Simulation summary

When Pd2AuGa [P4/mbm] is calculated with r2SCAN, the volume per atom is 15.4 Å3/atom.
We ran r2SCAN+rVV10 on Cs2Sn2S3 [C2/c] and found that its volume per atom is 37.1 Å3/atom.
We ran r2SCAN on Y7Ga16Sb [P6/mmm] and found that its volume per atom is 21.0 Å3/atom.
When Mn2Ir3Au2 [I4/mmm] is calculated with r2SCAN, the volume per atom is 15.1 Å3/atom.
We ran r2SCAN+rVV10 on NbPdTe4 [P4/mcc] and found that its volume per atom is 25.3 Å3/atom.
When TiNb2WSe2 [C2/m] is calculated with r2SCAN, the volume per atom is 18.0 Å3/atom.
When ZnBeSi2N4 [Pna21] is calculated with r2SCAN, the volume per atom is 9.3 Å3/atom.
We ran r2SCAN on Sc4Ag2GaAl [P4/mmm] and found that its volume per atom is 19.7 Å3/atom.
We ran r2SCAN-L on NiAs-type platinum monobismuthide [P63/mmc] and found that its volume per atom is 23.6 Å3/atom. Measurements on PtBi (P63/mmc) find a volume of 22.13 Å³/atom (diffraction).
When WNiPt [Pnma] is calculated with r2SCAN, the volume per atom is 13.7 Å3/atom.
We ran r2SCAN on Na4GaVN4 [I222] and found that its volume per atom is 13.5 Å3/atom.
When Mn2Ni3Ga [Immm] is calculated with r2SCAN, the volume per atom is 12.2 Å3/atom.
We ran r2SCAN on Sr2TmSbO6 [P21/c] and found that its volume per atom is 13.8 Å3/atom.
We ran HSE06 on Tb(SH)3 [P63/m] and found that its volume per atom is 15.9 Å3/atom.
We ran r2SCAN on TiO(SO4)·H2O [P212121] and found that its volume per atom is 10.8 Å3/atom.
We ran r2SCAN on SrRh [Cmcm] and found that its volume per atom is 27.6 Å3/atom.